Q: What does r2SCAN give for the (211) surface plane of HfNi4P2 (P4_2/mnm) (nonmagnetic calculation)?
A: The surface energy is 1.83 J/m2.

Q: What does r2SCAN give for Hf2Ni2Si3 (Cmcm)?
A: The net magnetic moment is 0.00 μB/atom.

Task: estimate the DD-RSH-CAM with spin-orbit coupling result for zinc tin nitride (P3m1).
Answer: calculated band gap 1.75 eV

Task: estimate the r2SCAN result for Y2IrO6 (P2_12_12_1).
Answer: net magnetic moment 0.00 μB/atom

Measurements on Cu2CdGeSe4 (Pmn21) find a band gap of 1.2 eV (wurtz-stannite, 300 K, direct) and a band gap of 1.27 eV (powder, external quantum efficiency edge).
Q: What does HSE06 give for orthorhombic copper cadmium germanium selenide?
A: The calculated least direct gap is 0.98 eV and the calculated band gap with spin-orbit coupling is 0.92 eV.

Q: What does r2SCAN+rVV10 give for silver antimony ditelluride (P4/mmm)?
A: The shear modulus is 22 GPa and the Young's modulus is 59 GPa.

Q: What does r2SCAN give for the (100) surface plane of BaGa4O7 (C2/c)?
A: The surface energy is 1.10 J/m2.

Task: estimate the r2SCAN+rVV10 result for neutral V_Se in MgHgZn2Se4 (I-42m).
Answer: change of the net moment by a vacancy 0.00 μB